Simulation summary

According to r²SCAN+D3(BJ), lithium gallium selenide (LiGaSe2) (Pccm, No. 49) has a formation energy from the elements of -0.95 eV/atom.
According to HSE06, Rb2PuO2Cl4 (C2/m, No. 12) has a computed E_gap of 2.83 eV.
According to r2SCAN, ZnAl4As4S (R3m, No. 160) has a computed E_gap of 1.83 eV.
At the MACE-MPA-0 (machine-learned potential) level, CaMnAl6 intermetallic (P4/mmm, No. 123) (remark: doubtful: it relaxed to a cell whose proportions differ from the given one's by over 8%) shows a bulk modulus of 71 GPa.
As measured, unstrained YAlO3 (orthorhombic, Pnma) has a refractive index of 1.938 (single crystal, at 589 nm, birefringent). According to HSE06+BSE, YAP (yttrium orthoaluminate) (+1% (001) biaxial strain) has an index of refraction at 589 nm (excitons included) of 2.026.
At the PET-OMat-S+D3(BJ) (machine-learned potential) level, Mg4Cd4S7Se (P3m1, No. 156) (remark: without LO-TO splitting) shows a maximum zone-center phonon frequency (no LO-TO splitting) of 388 1/cm.
According to r²SCAN+D3(BJ), MgSc4Al5 (P4/mmm) (+1.5% biaxial strain in the (001) plane) has a cell volume per atom of 18.9 Å³/atom.
At the PBEsol level, Sc6Ru4CuAu (I4/mmm) shows a density of states within about 0.4 eV of the Fermi energy of 0.492 states/eV per atom.
At the r2SCAN level, RhAlCu2 intermetallic (Pmm2, No. 25) (-3% biaxial strain parallel to (001), zero out-of-plane strain) shows a density of states within about 0.2 eV of the Fermi energy of 0.365 states/eV per atom, an E(ε) − E(0) of 31.25 meV atom⁻¹ and an average in-plane normal stress (+ tensile, − compressive) of -13.99 GPa.
At the rev-vdW-DF2 level, antimony selenobromide (SbSeBr) (P3m1, No. 156) shows a computed min. direct gap of 0.856 eV.
At the PBEsol level, NaMgSbI6 (P312) shows an elastic stiffness c33 of 19.25 GPa, an elastic stiffness c44 of 5.08 GPa, a Poisson's ratio (Hill) of 0.316, a polycrystalline P-wave velocity of 2.297 km s⁻¹, a transverse elastic wave velocity in the polycrystal of 1.192 km s⁻¹ and an elastic Debye temperature θD of 118.3 K.
According to r²SCAN+D3(BJ), niobium tungsten zirconium sulfide (NbWZr2S8) (P3m1, No. 156) (at 1 GPa) has a volumetric strain of -2.380 %.
As measured, SiC (P63mc) has an electron mass of 0.36 m_e (4H, 300 K). According to GLLB-SC, 4H-silicon carbide has an effective mass of electrons of 0.36 m₀.
Experiment gives unstrained Ta2O5 (Amm2) a band gap of 4.0 eV (powder, diffuse reflectance). According to PBEsol, B-tantalum pentoxide (+1.5% biaxial strain parallel to (001), zero out-of-plane strain) has a computed min. direct gap of 3.179 eV.
According to MACE-MPA-0 (machine-learned potential), Cu2TeS (Cmc21, No. 36) has a G_VRH of 12.00 GPa, a polycrystalline Young's modulus (Hill) of 31.45 GPa, a Poisson's ratio (Hill) of 0.310, a polycrystalline P-wave velocity of 2.831 km s⁻¹, a transverse elastic wave velocity in the polycrystal of 1.485 km s⁻¹ and an elastic Debye temperature θD of 176.8 K.
According to PBEsol, indium gallium aluminum nitride (InGaAl2N4) (P3m1, No. 156) has a cell volume per atom of 11.9 Å³/atom.
According to r2SCAN, CuCoS2 (P63/mmc) has a cell volume per atom of 16.0 Å³/atom.
At the optB88-vdW level, lead hydride (PbH4) (C2/c, No. 15) (at 2 GPa) shows a computed E_gap of 2.76 eV.
According to RPA@PBEsol, CrCo3 intermetallic (Pm-3m, No. 221) (remark: doubtful: it includes the strain energy of another functional's geometry) has a formation energy from the elements of 0.16 eV/atom.
According to HSE06, barium copper oxide (BaCu2O3) (Cmmm, No. 65) (-1% (001) biaxial strain) has a density of states within about 0.2 eV of the Fermi energy of 0.180 states/eV per atom.
According to HSE06, CdPb3S3Se (Pmmm, No. 47) has a computed min. direct gap of 0.690 eV.
At the optB88-vdW level, LaCdIn5 intermetallic (P4/mmm, No. 123) shows a Poisson's ratio (Hill) of 0.358, a polycrystalline P-wave velocity of 2.940 km s⁻¹, a transverse elastic wave velocity in the polycrystal of 1.383 km s⁻¹ and an elastic Debye temperature θD of 151.9 K.
At the SOGGA11 level, W5Ta4Co intermetallic (P4/mmm, No. 123) (fixed Nb5Ta4Co cell) shows a density of states within about 0.2 eV of the Fermi energy of 0.738 states/eV per atom, a spin polarisation of the electronic states near the Fermi level of -5.13 % and a highest spin magnetic moment among all atomic sites of 1.202 Bohr magnetons.
According to PET-OMAD-S (machine-learned potential), HfNb2Si2C5 (R3m, No. 160) (-4.5% biaxial strain parallel to (0001), zero out-of-plane strain) has an E(ε) − E(0) of 73.91 meV atom⁻¹ and an average in-plane normal stress (+ tensile, − compressive) of -22.31 GPa.